Simulation summary

When MnC₂N₂SeS [Cm] is calculated with rVV10 (remark: not the ground state), the net magnetic moment is 0.71 μB per atom.

When FeZn₅ [R32] is calculated with r2SCAN+rVV10 (remark: not the ground state), the net magnetic moment is 0.44 μB per atom.

When Ni2Pt [P-3m1] is calculated with r2SCAN+rVV10, the net magnetic moment is 0.63 μB per atom.

We ran vdW-DF-cx on Ni₂InF₈ [C2/m] (on the lattice of Pd2InF8) and found that its net magnetic moment is 0.27 μB per atom.

When Ti6CN5 [R32] is calculated with r2SCAN+rVV10, the net magnetic moment is 0.28 μB per atom.

When Sr₃VO₄ [P2/c] is calculated with WC, the net magnetic moment is 0.00 μB per atom.

We ran LDA+U on NaTbO₂ [I4₁/amd] and found that its net magnetic moment is 1.50 μB per atom.

We ran OFR2 on MgNiO₂ [I4₁/amd] (-1% biaxial strain in the (001) plane) (remark: not the ground state) and found that its net magnetic moment is 0.50 μB per atom.

We ran GGA-PBEsol on Fe₆AlGe [P4/mmm] and found that its net magnetic moment is 1.66 μB per atom.

When In₂Ga₂TiN₅ [R3m] (on the lattice of In2Ga2AlN5) is calculated with HSE06, the net magnetic moment is 0.09 μB per atom.

We ran LDA on MnRhPtAl [F4̄3m] and found that its net magnetic moment is 1.10 μB per atom.

When CaCoS₂O₈ [C2/m] is calculated with AM05, the net magnetic moment is 0.25 μB per atom.

We ran r²SCAN on Zr₂TiAuN [P4/mmm] (on the lattice of Zr2VAuN) and found that its net magnetic moment is 0.23 μB per atom.

In experiments on unstrained Fe2CoGe (F-43m), the saturation moment per atom is 1.35 μB (polycrystal, 5 K, SQUID magnetometry at 5 T). We ran r2SCAN+rVV10 on Fe₂CoGe [P4/mmm] (+1% biaxial strain in the (100) plane) and found that its net magnetic moment is 1.80 μB per atom.

We ran mBEEF on MgTi₂Au₃ [P4/mmm] (remark: doubtful) and found that its net magnetic moment is 0.40 μB per atom.

When NbFeNiIn [Imm2] is calculated with LDA, the net magnetic moment is 0.37 μB per atom.

When TiReS₃Se [P3m1] is calculated with r²SCAN, the net magnetic moment is 0.13 μB per atom.

We ran GGA-PBEsol on RhMn [Pm3̄m] and found that its net magnetic moment is 2.02 μB per atom.

We ran AM05+U on MgMn₂Hg₂Te₅ [Imm2] (remark: not the ground state) and found that its net magnetic moment is 1.00 μB per atom.

When HfNb₂MoO₆ [R3] is calculated with r²SCAN (remark: doubtful: two programs disagree under PBEsol), the net magnetic moment is 0.20 μB per atom.

When SrMn₂Sb₂ [P3̄m1] is calculated with HSE06 (remark: not the ground state; doubtful: it relaxed to a cell whose proportions differ from the given one's by over 8%), the net magnetic moment is 2.00 μB per atom.

As measured, unstrained CuSeO3 (Pnma) has a saturation moment per atom of 0.14 μB (powder, magnetometry). When CuSeO3 [P-1] (on the lattice of AgSeO3) is calculated with vdW-DF-cx, the net magnetic moment is 0.07 μB per atom.

We ran LDA on Rh₂CoNi [C2/m] and found that its net magnetic moment is 0.71 μB per atom.

When CoAu₃ [R3̄m] is calculated with OFR2, the net magnetic moment is 0.49 μB per atom.